Calculated properties

Ge3Si in #187 by GFN1-xTB (tight binding) → mean atomic volume 24 Å^3/atom
ZrHfSi2O8 in #119 by r2SCAN → calculated band-gap energy 5.2 eV
Ga2TeSe, two-dimensional (2D) nanosheet, biaxially strained in plane by +1% by revPBE → calculated smallest direct gap 1.304 eV
GeSi5 in P3m1, at 3 GPa by HSE06@PBE → calculated band-gap energy 1.1 eV
Ru2O3 in C2/c by revPBE → calculated band-gap energy 0.0 eV
GeTa4C4Sn in #156, +2.25% [11-20]/[1-100] shear strain by PBEsol → near-Fermi-level density of states (DOS, window half-width ≈ 0.2 eV) 0.309 states/eV per atom, strain energy 0.316 meV per atom, σ_shear 0.220 GPa
SnSi3CGe3 in Cm, -1.5% biaxial strain in the (001) plane by HSE06@PBE → calculated band-gap energy 0.6 eV
δ-zirconium dihydride by PBE → near-Fermi-level density of states (DOS, window half-width ≈ 0.2 eV) 0.467 states/eV per atom, average v_F 2.565 10⁵ m/s
PbK4I6 in #55, ε_[001] = +3%, uniaxial by PBEsol → mean atomic volume 41 Å^3/atom
wurtzite aluminum nitride in #186, ε_[0001] = +1%, uniaxial by MEAM (force field) → mean atomic volume 10 Å^3/atom; vs measured: unstrained AlN (P63mc): volume 10.43 Å³/atom (diffraction)
MgZnO2 in Ima2 by MACE-MPA-0 (machine-learned potential) → mean atomic volume 12 Å^3/atom
ZnHgMg2O4 in #99, +3.6% [110]/[001] shear strain by LDA → calculated band-gap energy 0.0 eV
defect chalcopyrite cadmium gallium selenide, (001) in-plane biaxial strain of -1% by HSE06@PBE → calculated smallest direct gap 2.099 eV; vs measured: unstrained CdGa2Se4 (I-4): smallest direct gap 2.41 eV (direct, optical absorption)
AlB2P3 in #38 by rVV10 → mean atomic volume 19 Å^3/atom
Mo2WSi6 in #21, ε_[001] = -1.6%, uniaxial by r2SCAN → mean atomic volume 13 Å^3/atom
GeBiSbSe4, two-dimensional (2D) nanosheet by PBE (remark: doubtful: it includes the strain energy of another functional's geometry) → E_form -0.3 eV per atom
TaMo3S6Se2 in Pm, +2% biaxial strain in the (001) plane by PBE+D3(BJ) → first-shell Ta bond distance (max.) 2.577 Å, strain along the (001) plane normal -0.583 %
silver aluminium sulfide in #156, ε_[1-100] = -1%, uniaxial by PBEsol → calculated band-gap energy 1.7 eV; vs measured: unstrained AgAlS2 (I-42d): band gap 3.13 eV (single crystal, room-temperature gap)
cubic potassium fluorosilicate by MS2 → m_e* 0.56 m₀
VBC in #187, (11-20) in-plane biaxial strain of -1.2% by LDA → near-Fermi-level density of states (DOS, window half-width ≈ 0.2 eV) 0.610 states/eV per atom, average v_F 4.587 10⁵ m/s, strain energy 3.618 meV per atom, average in-plane stress (tensile positive) -7.330 GPa
Sc2CrN2O2 in P-6m2 by HSE06 → max. atomic spin moment m_s 2.138 Bohr magnetons
SrSnO3 in Cmcm by PBEsol+D3(BJ) → energy per atom referenced to the Imma structure 43.96 meV per atom
SnGeSSe, two-dimensional (2D) nanosheet, biaxially strained in plane by +2% by PBEsol (remark: doubtful) → CBM depth below vacuum 3.9 eV
AlGaP2 in #160 by PBE → mean atomic volume 21 Å^3/atom
Al3CuAg in #8, ε_[100] = +2.4%, uniaxial by PBEsol → mean atomic volume 15 Å^3/atom
Zn2SSe in #156, (0001) in-plane biaxial strain of +1% by rVV10 → mean atomic volume 22 Å^3/atom
hafnium titanate in #47, +6.75% [100]/[010] shear strain by PET-MAD-S 1.6 (machine-learned potential) → strain energy 18.72 meV per atom, σ_shear 7.722 GPa
Ni9PtFe2 in #123 by MACE-MPA-0 (machine-learned potential) → bulk modulus K 212 GPa
ilmenite MnCoO3 by SCAN → total magnetic moment per atom 0.0 μB per atom; vs measured: saturation moment per atom 0.14 μB (ilmenite, approximate, per formula unit)
SnSi4C5 in #156, (0001) in-plane biaxial strain of +1.6% by LDA → softest optical mode frequency at q = 0 (negative if unstable) 111.4 cm^-1
Al2TiHf3C2 in #164, (0001) in-plane biaxial strain of +1.5% by PET-OMAD-S (machine-learned potential) → mean atomic volume 16 Å^3/atom
CdTeMoO6, two-dimensional (2D) nanosheet by LDA → CBM depth below vacuum 5.1 eV